First-principles data

Calculations on Pt<sub>2</sub>NiTe<sub>6</sub> [P-31m] with r2SCAN yield a volume per atom of 25 A^3/atom. With r2SCAN, we obtain for Zr<sub>2</sub>SnGe [Pmc2<sub>1</sub>] a volume per atom of 21 A^3/atom. With PET-OMat-S (machine-learned potential), we obtain for Mg<sub>4</sub>HfZr<sub>3</sub>Rh<sub>4</sub>Ga<sub>4</sub> [P-43m] a volume per atom of 17 A^3/atom. Calculations on WSi<sub>3</sub>O<sub>8</sub> [C222] with r2SCAN yield a volume per atom of 10 A^3/atom. With r²SCAN+D3(BJ)-ATM, we obtain for RbHgF<sub>2</sub>Br [P2<sub>1</sub>/m] a volume per atom of 25 A^3/atom. With LDA, we obtain for K<sub>2</sub>InGaTe<sub>4</sub> [I-4] (remark: doubtful: it relaxed to a cell whose proportions differ from the given one's by over 8%) a volume per atom of 35 A^3/atom. With PBEsol, we obtain for MgZn<sub>5</sub>STe<sub>5</sub> [Pm] a volume per atom of 27 A^3/atom. Calculations on InAlGaSe<sub>3</sub> [Cm] with rev-vdW-DF2 yield a volume per atom of 27 A^3/atom. Calculations on Rb2TiF5 [Immm] with SevenNet-l3i5 (machine-learned potential) yield a volume per atom of 19 A^3/atom. Calculations on Sc<sub>3</sub>GeS<sub>2</sub> [P-3m1] with MACE-MPA-0 (machine-learned potential) yield a volume per atom of 19 A^3/atom. Calculations on Mg<sub>3</sub>Hf<sub>2</sub> [R-3m] with r2SCAN yield a volume per atom of 23 A^3/atom. With r2SCAN, we obtain for Y<sub>8</sub>Ir<sub>6</sub>CuAu [I4/mmm] a volume per atom of 21 A^3/atom. Calculations on Mg4Pt2PdAg [R-3m] with EAM (force field) yield a volume per atom of 18 A^3/atom. With HSE06, we obtain for KNa<sub>7</sub>O<sub>4</sub> [P3m1] a volume per atom of 20 A^3/atom. With r²SCAN+D3(BJ)-ATM, we obtain for W2Al5 [P4/mbm] a volume per atom of 16 A^3/atom. As measured, MnO2 (C2/m) has a volume of 9.73 Å³/atom (diffraction). Calculations on γ-manganese(IV) oxide [C2/m] with SevenNet-0 (machine-learned potential) (remark: not the ground state) yield a volume per atom of 10 A^3/atom. With PET-OMat-S (machine-learned potential), we obtain for Ge3Si2 [Imm2] a volume per atom of 22 A^3/atom. With r2SCAN, we obtain for B<sub>2</sub>AsP [Pmc2<sub>1</sub>] a volume per atom of 13 A^3/atom. Experiment gives BaAg2GeSe4 (I222) a volume of 26.44 Å³/atom (diffraction). With PBEsol, we obtain for BaAg<sub>2</sub>GeSe<sub>4</sub> [I-42m] a volume per atom of 26 A^3/atom. Calculations on Pt<sub>2</sub>AuZn<sub>6</sub> [C2/m] with MACE-MPA-0 (machine-learned potential) yield a volume per atom of 15 A^3/atom. With HSE06, we obtain for BaAlP2O8 [P-3m1] a volume per atom of 14 A^3/atom. With r2SCAN, we obtain for Ga4Ta3NbO16 [C2] a volume per atom of 11 A^3/atom. With PBEsol, we obtain for aluminium niobate [P2<sub>1</sub>2<sub>1</sub>2] a volume per atom of 10 A^3/atom. Calculations on Hf<sub>3</sub>Se<sub>4</sub> [C2/m] with r2SCAN yield a volume per atom of 22 A^3/atom. Experiment gives TlFeBr4 (Pnna) a volume of 33.91 Å³/atom (diffraction). Calculations on TlFeBr<sub>4</sub> [Pnna] with r2SCAN (remark: not the ground state) yield a volume per atom of 35 A^3/atom. Calculations on Pb<sub>8</sub>Sn<sub>2</sub>Se<sub>6</sub>TeS<sub>3</sub> [Pm] with SOGGA yield a volume per atom of 27 A^3/atom. Calculations on Sc<sub>2</sub>Pd<sub>3</sub>Au<sub>4</sub> [C2/m] with PBEsol yield a volume per atom of 17 A^3/atom. Calculations on BaPbRhGe<sub>2</sub> [Fmm2] with WC yield a volume per atom of 24 A^3/atom. Calculations on FH2K2Rb [I4/mmm, No. 139] with HSE06 yield a volume per atom of 23 A^3/atom. Experiment gives CuAlSe2 (I-42d) a volume of 21.54 Å³/atom (diffraction). Calculations on CuAlSe2 [C2] with rVV10 yield a volume per atom of 22 A^3/atom. With r2SCAN, we obtain for In3Ga2P5 [Imm2] a volume per atom of 23 A^3/atom. Calculations on MnCu<sub>3</sub>Te<sub>4</sub> [P-43m] with MACE-MPA-0 (machine-learned potential) yield a volume per atom of 27 A^3/atom.